Computed values

At the PBEsol level, Hf5TiS6 (space group P-62m, hexagonal) (+2% biaxial strain in (0001), no Poisson relaxation) (remark: without LO-TO splitting) shows a highest-frequency Γ mode without LO–TO splitting of 346 cm⁻¹. At the PBEsol level, MoP (space group P63/mmc, hexagonal) (remark: without LO-TO splitting) shows a highest-frequency Γ mode without LO–TO splitting of 458 cm⁻¹. In the lab, MoP (P-6m2) shows a highest zone-centre phonon of 409 cm⁻¹ (single crystal, Raman at room temperature). According to HSE06, cubic BaOsO3 (remark: without LO-TO splitting) has a highest-frequency Γ mode without LO–TO splitting of 579 cm⁻¹. According to PET-OMat-S (machine-learned potential), V3Zn6Al2Ga (space group C2/m, monoclinic) (-2.25% biaxial strain in (001), no Poisson relaxation) (remark: without LO-TO splitting) has a highest-frequency Γ mode without LO–TO splitting of 364 cm⁻¹. According to PBEsol, Cd2SnPbPBi3 (space group P1, triclinic) (in the unit cell of Cd2SnPbPSb3) (remark: doubtful: the cells may differ in a second way, such as a distortion that only some of them made, so their differences needn't come from the stated change; without LO-TO splitting) has a highest-frequency Γ mode without LO–TO splitting of 316 cm⁻¹. According to rVV10, alpha-N (space group Pa-3) (at 3 GPa) (remark: without LO-TO splitting) has a highest-frequency Γ mode without LO–TO splitting of 2332 cm⁻¹. As measured, N2 (Pa-3) at ambient pressure has a highest zone-centre phonon of 2328 cm⁻¹ (Raman). According to PET-OMAD-S (machine-learned potential), Au2In3Ag (space group R3m, rhombohedral) (remark: without LO-TO splitting) has a highest-frequency Γ mode without LO–TO splitting of 149 cm⁻¹. According to PBEsol, K2MgPbTe4 (space group I-42m, tetragonal) (remark: without LO-TO splitting) has a highest-frequency Γ mode without LO–TO splitting of 234 cm⁻¹. At the PET-OMat-S+D3(BJ) (machine-learned potential) level, Ga3AlAs3Sb (space group R3m) (+1.2% shear strain between [0001] and [1-100]) (remark: without LO-TO splitting) shows a highest-frequency Γ mode without LO–TO splitting of 344 cm⁻¹. According to PBEsol, Ti2WNi (space group Fm-3m, cubic) (uniaxial strain ε = +1% along [001]) (remark: without LO-TO splitting) has a highest-frequency Γ mode without LO–TO splitting of 282 cm⁻¹. According to r2SCAN, Cu3NbSe3Te (space group R3m, rhombohedral) (remark: without LO-TO splitting) has a highest-frequency Γ mode without LO–TO splitting of 313 cm⁻¹. At the r2SCAN+D3(BJ) level, Ga3Al2P3Sb2 (space group Imm2, orthorhombic) (remark: without LO-TO splitting) shows a highest-frequency Γ mode without LO–TO splitting of 427 cm⁻¹. According to PBEsol, ScMo5 (space group C2/m) (+1.5% biaxial strain in the (001) plane, other dimensions held) (remark: without LO-TO splitting) has a highest-frequency Γ mode without LO–TO splitting of 281 cm⁻¹. At the PBEsol level, Ni3AgN (space group Pm-3m, cubic) (+3% biaxial strain in (001), no Poisson relaxation) (remark: without LO-TO splitting) shows a highest-frequency Γ mode without LO–TO splitting of 531 cm⁻¹. At the LDA level, Ti3Si (space group Pm-3n, cubic) (remark: without LO-TO splitting) shows a highest-frequency Γ mode without LO–TO splitting of 310 cm⁻¹. At the PBEsol level, BaSrCrTaO6 (space group F-43m, cubic) (at p = 8 GPa) (remark: not the ground state; without LO-TO splitting) shows a highest-frequency Γ mode without LO–TO splitting of 856 cm⁻¹. According to r2SCAN, K2TlCl3 (space group Immm, orthorhombic) (+0.5% equibiaxial strain in (100)) (remark: without LO-TO splitting) has a highest-frequency Γ mode without LO–TO splitting of 145 cm⁻¹. At the HSE06 level, SrZn2Ga (space group R-3m, rhombohedral) (remark: without LO-TO splitting) shows a highest-frequency Γ mode without LO–TO splitting of 193 cm⁻¹. According to MEAM (force field), δ-Al3Ni2 (space group P-3m1, trigonal) (remark: without LO-TO splitting) has a highest-frequency Γ mode without LO–TO splitting of 419 cm⁻¹. At the PBEsol+SOC level, BaSrAg2P2 (space group P-3m1, trigonal) (-3.6% equibiaxial strain in (0001)) (remark: without LO-TO splitting) shows a highest-frequency Γ mode without LO–TO splitting of 292 cm⁻¹. According to PBEsol, In5AlAs2Sb4 (space group P3m1, trigonal) (-1% equibiaxial strain in (0001)) (remark: without LO-TO splitting) has a highest-frequency Γ mode without LO–TO splitting of 335 cm⁻¹. At the PBEsol level, LaAgCdAs2 (space group P3m1, trigonal) (in the unit cell of LaAgCdP2) (remark: without LO-TO splitting) shows a highest-frequency Γ mode without LO–TO splitting of 202 cm⁻¹. At the r2SCAN level, BeZn3Se2Te2 (space group Pmm2) (remark: without LO-TO splitting) shows a highest-frequency Γ mode without LO–TO splitting of 476 cm⁻¹. At the LDA level, Ca2ZnTe3 (space group P-3m1, trigonal) (remark: without LO-TO splitting) shows a highest-frequency Γ mode without LO–TO splitting of 236 cm⁻¹. At the CHGNet 0.3.0 (machine-learned potential) level, LaNi2Si2 (space group I4/mmm) (remark: without LO-TO splitting) shows a highest-frequency Γ mode without LO–TO splitting of 282 cm⁻¹. According to HSE06, Zr3NiO (space group Cmcm, orthorhombic) (+1.5% equibiaxial strain in (010)) (remark: without LO-TO splitting) has a highest-frequency Γ mode without LO–TO splitting of 419 cm⁻¹. According to PBEsol, Cu4ZrS4 (space group I-42m, tetragonal) (+1.6% equibiaxial strain in (110)) (remark: without LO-TO splitting) has a highest-frequency Γ mode without LO–TO splitting of 429 cm⁻¹. At the rev-vdW-DF2 level, HfMoS3Te (space group P3m1, trigonal) (remark: without LO-TO splitting) shows a highest-frequency Γ mode without LO–TO splitting of 427 cm⁻¹. According to r2SCAN, Ba2Ga3Si (space group P6/mmm) (-2% biaxial strain in the (11-20) plane) (remark: without LO-TO splitting) has a highest-frequency Γ mode without LO–TO splitting of 331 cm⁻¹. According to vdW-DF2, LiI (space group P-3m1) (-0.5% uniaxial strain along [1-100]) (remark: without LO-TO splitting) has a highest-frequency Γ mode without LO–TO splitting of 279 cm⁻¹. In experiments on LiI (Fm-3m), the highest zone-centre phonon is 144 cm⁻¹ (film, far-infrared transmission). According to r2SCAN, Mn3Ge (space group I4/mmm, tetragonal) (+0.5% equibiaxial strain in (100)) (remark: not the ground state; without LO-TO splitting) has a highest-frequency Γ mode without LO–TO splitting of 271 cm⁻¹. At the PET-OMat-S+D3(BJ) (machine-learned potential) level, Pb3Hg3SeTe5 (space group Pmm2, orthorhombic) (remark: without LO-TO splitting) shows a highest-frequency Γ mode without LO–TO splitting of 138 cm⁻¹.